{"compound": "GaB3PSb2As", "space_group": "Pm", "method": "PET-OMat-S (machine-learned potential)", "B0 [GPa]": 92}
{"compound": "trigonal Ga2BiI", "space_group": "P3m1", "method": "LDA", "remark": "doubtful: it includes the strain energy of another functional's geometry", "ΔHf [eV per atom]": 0.0}
{"compound": "rhombohedral Hf3SSe5", "space_group": "R3", "system": "-0.5% biaxial strain in the (0001) plane", "method": "optB88-vdW", "conduction-band effective mass [mₑ]": 0.48}
{"compound": "rock-salt LuBi", "space_group": "Fm-3m", "system": "+0.8% uniaxial strain along [111]", "method": "WC", "volume [Å3/atom]": 29}
{"compound": "demicheleite-(I) (BiSI)", "space_group": "Pnma", "system": "+3% uniaxial strain along [010]", "method": "PBE+D3", "computed band gap Eg [eV]": 1.5, "observed": "unstrained BiSI (Pnma): optical gap = 1.56 eV (light polarised E parallel to c)"}
{"compound": "orthorhombic ordered PtGe0.5Si0.5", "space_group": "Pmc21", "method": "PBEsol", "density of states N(E) averaged over approximately EF ± 0.2 eV [states/eV per atom]": 0.252}
{"compound": "zinc blende Sn0.5Ge0.5", "system": "at 1.5 GPa", "method": "PBE", "volume [Å3/atom]": 29}
{"compound": "Cs2LiMn3F12", "space_group": "R-3m", "method": "PBE+U", "largest local spin magnetic moment μ_spin [μ_B]": 3.830}
{"compound": "tetragonal CrTeO6", "space_group": "P4mm", "system": "at 5 GPa", "method": "SCAN", "computed Eg^dir [eV]": 0.205}
{"compound": "monoclinic MnFe3", "space_group": "C2/m", "method": "LDA", "minimum distance from Fe to its nearest neighbors [Å]": 2.391, "maximum first-shell Fe–neighbour separation r_max [Å]": 2.403}
{"compound": "triclinic lithium manganese(III) oxide", "space_group": "P-1", "system": "-3% biaxial strain in the (001) plane", "method": "r²SCAN", "largest local spin magnetic moment μ_spin [μ_B]": 3.558, "observed": "unstrained LiMnO2 (Pmmn): ordered moment = 3.69 μB (for Mn, 11 K, neutron powder diffraction)"}
{"compound": "monoclinic Mg5ZnS6", "space_group": "C2/m", "system": "-1% uniaxial strain along [100]", "method": "HSE06@PBE", "computed Eg^dir [eV]": 3.263}
{"compound": "monoclinic CdHgZn2S4", "space_group": "Cm", "method": "r²SCAN", "hole conductivity effective mass (directional harmonic mean) [mₑ]": 0.393}
{"compound": "orthorhombic ZrSb2O", "space_group": "Cmmm", "method": "PBEsol", "ΔHf [eV per atom]": -0.7}
{"compound": "monoclinic Ti2PdNiSi4", "space_group": "Pm", "system": "+6.75% shear strain between [010] and [001]", "method": "PBE", "computed band gap Eg [eV]": 0.0}
{"compound": "tetragonal BaAg2O2", "space_group": "I41/amd", "method": "PBEsol", "computed Eg^dir [eV]": 1.827}